First-principles data

formula & symmetry & system & theory & V/N [Å3/atom] & experiment \\
\hline
potassium sodium tin fluoride (KNaSnF$_6$) & P312 & - & SevenNet-0 (machine-learned potential) & 18.2 & KNaSnF6 (Pna21): volume = 15.98 Å³/atom (diffraction) \\
Zr4SiGe3Te2Se2 & Fmm2 & - & r2SCAN meta-GGA & 21.3 & - \\
In$_2$Al$_3$P$_2$Sb$_3$ & R3m & at 0.5 gigapascals & DFT (PBEsol) & 27.3 & - \\
strontium germanide (Sr$_2$Ge) & Fm-3m & - & DFT (PBEsol) & 36.2 & Sr2Ge (Pnma): volume = 33.67 Å³/atom (diffraction) \\
In$_5$As$_4$Sb & I-4m2 & - & r2SCAN meta-GGA & 29.8 & - \\
hafnium tin oxide (HfSnO$_4$) & I4$_1$/amd & - & BEEF-vdW & 13.3 & - \\
intermetallic Ba$_4$MgSn & P4/mmm & - & SCAN+rVV10 & 47.3 & - \\
In2Ga2AlAs5 & I-4m2 & +0.8% biaxial strain in the (001) plane & DFT (PBEsol) & 25.0 & - \\
BaSrGe4As4 & P2/m & - & vdW-DF3-opt1 & 24.5 & - \\
bismuth niobium oxide (BiNbO$_4$) & I4$_1$/amd & - & DFT (PBEsol) & 15.5 & BiNbO4 (P-1): volume = 13.55 Å³/atom (diffraction) \\
TeSe$_2$ & C2 & - & rVV10 & 29.3 & - \\
Mg$_2$Ge$_3$S$_3$Se$_2$ & R-3m & - & BLYP & 22.3 & - \\
intermetallic WPd$_2$ & Immm & ε$_{biax}$ = +3% in the (001) plane & r2SCAN meta-GGA & 15.4 & - \\
CuAu-type CuInS$_2$ & - & - & DFT (PBEsol) & 20.8 & CuInS2 (I-42d): volume = 21.22 Å³/atom (diffraction) \\
gallium aluminum arsenide (GaAl$_2$As$_3$) & C222 & - & DFT-LDA & 22.4 & - \\
ZnSiN$_2$ & R3m & at 5 gigapascals & PET-OMAD-S+D3(BJ) (machine-learned potential) & 10.0 & - \\